Calculated properties

[HSEsol+SOC] La2NiZnB [P4/mmm, No. 123]: calculated VBM–CBM gap = 0.00 eV
[HSE06+D3(BJ)] InGaSTe [P-3m1]: calculated VBM–CBM gap = 0.47 eV
[BEEF-vdW] NbW2Mo3 [Amm2, No. 38]: calculated VBM–CBM gap = 0.00 eV
[TPSS] cubic sodium antimonide, -1% [001] uniaxial strain: calculated VBM–CBM gap = 0.65 eV; vs lab value: Na3Sb (hexagonal, Na3As type, P63/mmc): band gap = 1.1 eV (n-type)
[r2SCAN0] YAgSeS [Cm, No. 8]: calculated VBM–CBM gap = 3.72 eV
[CAM-B3LYP] ordered Hg0.25Mg0.75Te [Amm2, No. 38], -1% [001] uniaxial strain: calculated VBM–CBM gap = 4.21 eV
[MS2] Sn3Ge2SiN8 [R3m, No. 160]: calculated VBM–CBM gap = 0.95 eV
[DFT (LDA)] cadmium fluoride [Pnma, No. 62]: calculated VBM–CBM gap = 2.68 eV; vs lab value: CdF2 (Fm-3m): band gap = 8.0 eV (approximate value)
[optB86b-vdW] Co4HfNbSi4 [Cmmm], +1.6% uniaxial strain along [100]: calculated VBM–CBM gap = 0.00 eV
[DD-r2SCANH] MgAu2SiSe4 [Pmn21, No. 31]: calculated VBM–CBM gap = 2.44 eV
[DFT-HSE06] Ta2NbAsP2 [Amm2], -1% uniaxial strain along [001]: calculated VBM–CBM gap = 0.00 eV
[DFT-PBEsol] SrGeSO6 [P312, No. 149]: calculated VBM–CBM gap = 3.80 eV
[HISS] Pd2In3 [P-3m1], -1% uniaxial strain along [11-20]: calculated VBM–CBM gap = 0.00 eV
[DD-r2SCANH] CsTaN2 [I-42d, No. 122]: calculated VBM–CBM gap = 3.49 eV; vs lab value: CsTaN2 (Fd-3m): band gap = 2.2 eV (powder, diffuse reflectance)
[DFT-HSE06] tricalcium tungstate [C2/m, No. 12], +1.5% [100] uniaxial strain: calculated VBM–CBM gap = 4.58 eV; vs lab value: unstrained Ca3WO6 (P21/c): band gap = 3.6 eV (powder, diffuse reflectance)
[SCAN] W4SiC2P [P-6m2, No. 187], using the Nb4SiC2P cell parameters: calculated VBM–CBM gap = 0.00 eV
[DFT (LDA)] CsTlLi2Sn2S4 [Cm]: calculated VBM–CBM gap = 1.07 eV
[DFT-HSE06] trigonal barium disilicide, -2.4% strain along the [11-20] axis, no transverse cell relaxation: calculated VBM–CBM gap = 0.00 eV; vs lab value: unstrained BaSi2 (Pnma): band gap = 1.24 eV (diffuse reflectance)
[GW (G₀W₀@HSE06)] tin dioxide [Fddd, No. 70]: calculated VBM–CBM gap = 3.96 eV; vs lab value: SnO2 (P42/mnm): band gap = 3.5 eV (n-type electrode)
[DD-PBE0] CsIn2ClBr2 [I4/mmm, No. 139]: calculated VBM–CBM gap = 3.41 eV
[RS-DDH] CsRbCa2Sb2 [P4mm]: calculated VBM–CBM gap = 2.34 eV
[r2SCAN+rVV10] TaCo2In [Fm-3m, No. 225], using the TaRu2In cell parameters: calculated VBM–CBM gap = 0.00 eV
[DFT-r2SCAN] B1 sodium bromide, +2% strain along the [110] axis, no transverse cell relaxation: calculated VBM–CBM gap = 4.92 eV; vs lab value: unstrained NaBr (Fm-3m): band gap = 7.1 eV
[B1WC] ordered ZnS0.75Te0.25 [P-4m2, No. 115]: calculated VBM–CBM gap = 1.98 eV